Simulation summary

Compound  Space group  Method  Atomic volume [Å³/atom]  measured
Ga2 Ni2 Ru1 Zn1  Cmmm  r2SCAN  12.4  -
Cs2 I6 Na1 Sb1  P2$_1$/c  r²SCAN+rVV10  43.8  -
F9 Pb1 Sb1  C2/c  optB86b-vdW  14.4  -
As1 Cu1 Mg1  F$\bar{4}$3m  r2SCAN  16.9  As1 Cu1 Mg1 (P4/nmm): volume 16.31 Å³/atom (diffraction)
Br3 Cd1 In1  Pnma  HSE06  32.2  -
Mg1 N12 Sc3 W6  P312  r2SCAN  10.7  -
Ge1 I6 Th1  P$\bar{3}$1c  r²SCAN+rVV10  42.4  -
Au2 Zr1  I4/mmm  r2SCAN  18.8  -
Ac1 Po1  Fm$\bar{3}$m  PBE  40.4  -
YHCl  R-3m  r²SCAN+rVV10  18.4  -
W1 Zr1  Pm$\bar{3}$m  r²SCAN+rVV10  18.6  -
ZrPd2Au  I4/mmm  PBE  17.1  -
Al1 F6 Li1 Na2  P2$_1$/c  r2SCAN  10.3  volume 10.65 Å³/atom (diffraction)
Al9 Ca2 Ni4 Si5  P$\bar{3}$m1  r2SCAN  17.0  -
Mo1 O6 U1  P$\bar{1}$  r²SCAN+rVV10  14.4  Mo1 O6 U1 (P21/c): volume 16.21 Å³/atom (diffraction)
β-HfNI  -  r²SCAN+rVV10  20.6  -
La1 Sb1 Se1  P4/nmm  r²SCAN+rVV10  27.9  -
As2 Sn2 Tl1  R$\bar{3}$m  r²SCAN+rVV10  26.6  -
B2 Ba1 O4  I422  r2SCAN  16.2  B2 Ba1 O4 (R3c): volume 13.70 Å³/atom (153 K, diffraction)
Na3 O1 S3 V1  Cmc2$_1$  r2SCAN  21.0  volume 21.18 Å³/atom (diffraction)
CeCo4In  R3m  r2SCAN  15.2  -
Eu2 H2 S1  P$\bar{3}$m1  r2SCAN  18.9  -
K2LiCuF4  P4/mmm  r2SCAN  16.4  -
Cu1 Sc1 Si1  Pnma  r2SCAN  15.5  -
Ba3 F14 Ni2  C2/m  r²SCAN+U  14.4  -
Cu10 K2 S7  C2  r2SCAN  17.4  -
Pt1 V5  P$\bar{3}$m1  PBE  13.7  -
Ba4 Cu1 Ga1 Si2  Amm2  r²SCAN+rVV10  31.8  -
MgPtIn  F-43m  r2SCAN  21.0  -
As1 Ca1 Cu1  P6$_3$/mmc  r²SCAN+rVV10  19.6  -
Ac1 F1 O1  F$\bar{4}$3m  r2SCAN  17.6  -
Ac1 Si1 Zn1  I4$_1$md  r2SCAN  24.5  -